First-principles data

Within PET-OMat-S (machine-learned potential), As3Mg4Rb in P4/mmm (remark: without LO-TO splitting) is found to have a highest Γ-point phonon frequency of 297 cm^-1. Cl2FOP in P21/c (under an applied pressure of 2 GPa) was studied in r²SCAN+D4, where its V/N equals 19 Å³/atom. N3Sb2Ta in P4/mmm was studied in LDA+SOC, where its electronic DOS in a window of about ±0.2 eV centered on the Fermi energy equals 0.554 states/eV per atom. monoclinic HfO2 in P21/c was studied in PET-MAD-S 1.6 (machine-learned potential), where its V/N equals 12 Å³/atom. Measurements on it find a volume of 11.53 Å³/atom (diffraction). Within r²SCAN, NiAs-type SnCu in P63/mmc (+2% biaxial strain in the (0001) plane) (remark: doubtful) is found to have an E(ε) − E(0) of 8.089 meV atom⁻¹. Within LDA, Ni2SnZr2 in Cmmm ((010)-plane biaxial strain: +1.5%) (remark: without LO-TO splitting) is found to have a highest Γ-point phonon frequency of 259 cm^-1. Within TM, Cu2MnSb in Fm-3m is found to have a V/N of 15 Å³/atom. Within PBEsol, tetragonal O3PbTi ((110)-plane biaxial strain: +1%) is found to have a V/N of 13 Å³/atom. As measured, unstrained O3PbTi (P4mm) has a volume of 12.66 Å³/atom (90 K, diffraction). Ti2N in P-3m1 (on the lattice of Hf2N) was studied in r²SCAN (remark: doubtful: a control may not isolate what it is meant to, or may not be quite as described), where its electronic DOS in a window of about ±0.2 eV centered on the Fermi energy equals 0.846 states/eV per atom, its direction-averaged ωp equals 3.150 eV, its Drude ħω_p (ab-plane component) equals 3.060 eV, its ħω_p,c equals 3.322 eV, its product of resistivity and electron mean free path, averaged over directions equals 13.75 10⁻¹⁶ Ω m² and its ρλ perpendicular to the c-axis equals 14.20 10⁻¹⁶ Ω m². Within SevenNet-0 (machine-learned potential), La2HfZrN2O4 in C2 is found to have a V/N of 14 Å³/atom. Within r²SCAN, AgEuFS in P4/nmm (remark: without LO-TO splitting) is found to have a highest Γ-point phonon frequency of 298 cm^-1. wurtzite BP was studied in HSE06, where its computed energy band gap equals 1.8 eV. In experiments on BP (phase not stated), the band gap is 2.1 eV (approximate value).